Simulation summary

Compound, Space group, System, Functional, Remark, Result, observed
rocksalt tin arsenide, -, -, PET-OMAD-S (machine-learned potential), -, atomic volume 23.3 A^3/atom, -
fluorite IrO2, Fm-3m, -, MACE-MPA-0 (machine-learned potential), -, formation energy -0.57 eV atom⁻¹, "IrO2 (P42/mnm): formation enthalpy = -243 kJ/mol (298 K, Barin thermochemical tables)"
tetragonal perovskite PTO, -, -, r2SCAN+rVV10, -, atomic volume 12.5 A^3/atom, volume = 12.63 Å³/atom (diffraction)
GaInSc2O6, "R3, No. 146", "R3 ordered phase, 46% dissimilar pairs", PBE, -, "E_rel (reference: R3 ordering, 54% unlike pairs) -3.643 meV/atom", -
YBe2N2Cl, "P-6m2, No. 187", -, PBEsol, doubtful, harmonic mean of the directional hole effective masses 1.182 mₑ, -
Al5GaP6, "Cm, No. 8", -1.6% [010] uniaxial strain, PBEsol, -, maximum first-shell Al–neighbour separation r_max 2.370 Å; ⟨ε⊥⟩ 0.411 %, -
MnTiSr2O6, "P4/mmm, No. 123", -, PBEsol, not the ground state, formation energy -2.83 eV atom⁻¹, -
Ta3VO10, Pm, "+1.6% biaxial strain in the (001) plane, other dimensions held", PBEsol, -, harmonic mean of the directional hole effective masses 2.327 mₑ, -
NbHfO4, "R-3m, No. 166", under biaxial strain of -3% in the (0001) plane, PBE, -, DOS within ~0.2 eV of EF 0.749 states/eV per atom, -
SnSi6C7, "R3m, No. 160", +1.5% [11-20] uniaxial strain, PET-MAD-S 1.6 (machine-learned potential), -, "strain energy per atom 2.955 meV/atom; σ (uniaxial, tension positive) 5.664 GPa", -
Zr2ScLiO6, "C2/m, No. 12", -, PBEsol, -, mean distance between the scandium site and the 5 closest atoms 2.122 Å, -
CuRu4Ta2Ti3, "P4mm, No. 99", under biaxial strain of +1.6% in the (001) plane, MACE-MPA-0 (machine-learned potential), -, atomic volume 15.2 A^3/atom, -
Be (beryllium), "P63/mmc, No. 194", -, PBEsol, -, B0 124 GPa, bulk modulus = 115 GPa (hcp)
WSeTe, -, freestanding sheet, PBE, -, electron affinity χ 3.62 eV, -
MgSn, R-3m, -, PBEsol, -, DOS within ~0.2 eV of EF 0.315 states/eV per atom; Fermi velocity averaged over the Fermi surface 12.88 10⁵ m/s, -
GaS (gallium(II) sulfide), "Fm-3m, No. 225", -, PET-MAD-S 1.6 (machine-learned potential), doubtful: it includes the strain energy of another functional's geometry, total energy with respect to the R-3m structure 330.2 meV/atom, -
Hg2Cd, "P6/mmm, No. 191", -, LAK, -, atomic volume 37.3 A^3/atom, -
Zn3Sr2BaO6, "C2, No. 5", -, rigid-ion Morse (force field), without LO-TO splitting, top zone-centre optical mode 738 cm-1, -
hexagonal close-packed iridium, -, -, LDA, -, DOS within ~0.2 eV of EF 1.158 states/eV per atom; Fermi velocity averaged over the Fermi surface 5.499 10⁵ m/s, -
Ga4Al4P7As, P3m1, +0.5% uniaxial strain along [0001], GFN1-xTB (tight binding), -, atomic volume 22.1 A^3/atom, -
α-cristobalite silicon dioxide, -, -1% [001] uniaxial strain, PBE, -, frequency of the lowest Γ-point optical mode (negative values denote imaginary frequencies) 47.84 cm-1; one-third of the trace of the high-frequency dielectric tensor 2.234, unstrained SiO2 (P41212): electronic permittivity = 2.21 (in the basal plane)
NiPtTi2Ge2, "P-4m2, No. 115", -, PBEsol, -, electron effective mass 0.91 mₑ, -
ZnCdO2, "P3m1, No. 156", -, r2SCAN, -, atomic volume 14.1 A^3/atom, -
Co9Rh2Ir, "P-62m, No. 189", under biaxial strain of +1.5% in the (0001) plane, LDA, -, magnetic moment 1.30 μ_B/atom, -
ZnHgS2, "P3m1, No. 156", "(0001)-plane biaxial strain: -3.6%, cell clamped out of plane", Stillinger-Weber (force field), -, strain energy per atom 34.76 meV/atom; mean in-plane stress σ∥ (positive = tensile) -6.895 GPa, -
Al2NP, "P3m1, No. 156", under biaxial strain of -0.5% in the (0001) plane, LDA, -, frequency of the lowest Γ-point optical mode (negative values denote imaginary frequencies) 151.3 cm-1, -
IrMoO5, Amm2, +1.5% biaxial strain in the (001) plane, PBE, -, length of lattice vector a 3.841 Å; b-axis lattice constant 4.003 Å; unit-cell edge length c 12.40 Å; crystal density 6.413 g/cm³; avg. NN distance rNN 1.916 Å; smallest first-neighbour distance of oxygen 1.782 Å, -
InPbLi2, "P4/mmm, No. 123", "P4/mmm ordered phase, 67% dissimilar pairs", PBE, -, computed Eg 0.00 eV, -
NbW2CN2, "Cm, No. 8", "Cm ordered phase, 67% dissimilar pairs", PET-OMat-S (machine-learned potential), -, G_VRH 133.5 GPa; aggregate Young's modulus Y (VRH) 350.6 GPa; maximum zone-centre phonon frequency ω_max of the modelled cell 738.4 cm-1; energy relative to the Pm ordering 3.741 meV/atom; Hill-averaged Poisson ratio 0.314; longitudinal sound velocity vl (polycrystalline) 6.340 km/s, -
Al6AsSb5, "P3m1, No. 156", -, SevenNet-0 (machine-learned potential), -, atomic volume 29.1 A^3/atom, -
rocksalt mercuric sulfide, "Fm-3m, No. 225", -, PBEsol, doubtful, atomic volume 20.4 A^3/atom, HgS (F-43m): volume = 25.05 Å³/atom (diffraction)
PbSn3O4, -, "freestanding sheet, -0.8% in-plane uniaxial strain perpendicular to the shortest lattice vector", HSE06@PBE, doubtful, E_vac − E_VBM 6.09 eV, -